Calculated properties

With WC, we obtain for GaBiAg<sub>2</sub>Se<sub>4</sub> (P-1) (ordered, space group C2/m) (remark: doubtful: the cells may differ in a second way, such as a distortion that only some of them made, so their differences needn't come from the stated change) a calculated band gap of 0.0 eV.
Calculations on NiAgB2Br8 (P-3m1) with vdW-DF-C09 (remark: doubtful: the average over energy may be far from the value at the Fermi level itself, and can even change the other way) yield an electronic DOS in a window of about ±0.4 eV centered on the Fermi energy of 0.288 states/eV per atom.
Calculations on Ni<sub>3</sub>Pt<sub>3</sub>Co<sub>4</sub> (P3m1) with DFT-PBEsol yield an electronic DOS in a window of about ±0.2 eV centered on the Fermi energy of 1.132 states/eV per atom, a near-E<sub>F</sub> spin polarization of -66.12 % and a largest atomic spin magnetic moment of 1.897 Bohr magnetons.
Calculations on CrBaS<sub>2</sub> (P4/nmm) ((001) in-plane biaxial strain of -1.5%) with DFT-PBEsol yield a lattice constant a of 4.466 angstrom, a lattice parameter c of 8.982 angstrom, a D<sub>calc</sub> of 4.699 g/cm³, a mean NN distance of 2.539 angstrom, a shortest bond length from Cr to its first coordination sphere of 2.351 angstrom and a longest Cr bond length in the first coordination shell of 2.369 angstrom.
With MACE-MPA-0 (machine-learned potential), we obtain for GeSb<sub>2</sub>Se<sub>4</sub> (I-4m2) a heat of formation of -0.2 eV per atom.
With mTASK, we obtain for MnBaCO<sub>3</sub>F<sub>2</sub> (P6<sub>3</sub>/m) (antiferromagnetic order between adjacent (0001) planes) a calculated band gap of 5.4 eV.
Calculations on CuV<sub>11</sub> (Immm) with PET-OMat-S (machine-learned potential) yield a volume of 13 Å3/atom.
Calculations on C<sub>14</sub>H<sub>10</sub>N<sub>4</sub>Se<sub>4</sub> (P-1) (at p = 1 GPa) with r²SCAN+D3(BJ) yield a volume of 11 Å3/atom.
With DFT-PBEsol, we obtain for Cs4Ag2AsSb (Amm2) a calculated smallest direct gap of 1.035 eV.
Calculations on InNbO4 (P2/c) (+2% biaxial strain in the (001) plane) with PET-MAD-S 1.6 (machine-learned potential) yield a volume of 12 Å3/atom. Experimentally, unstrained InNbO4 (P2/c) has a volume of 11.96 Å³/atom (diffraction).
With DFT-PBEsol, we obtain for Ni<sub>4</sub>Co<sub>5</sub>Rh (P3m1) (-2.25% (0001) biaxial strain, out-of-plane dimension fixed) a magnetization M of 1.1 Bohr magnetons per atom.
With DFT (r2SCAN), we obtain for Hg2GeSiP4 (I-4) a directionally averaged hole effective mass (harmonic mean) of 0.184 m_0.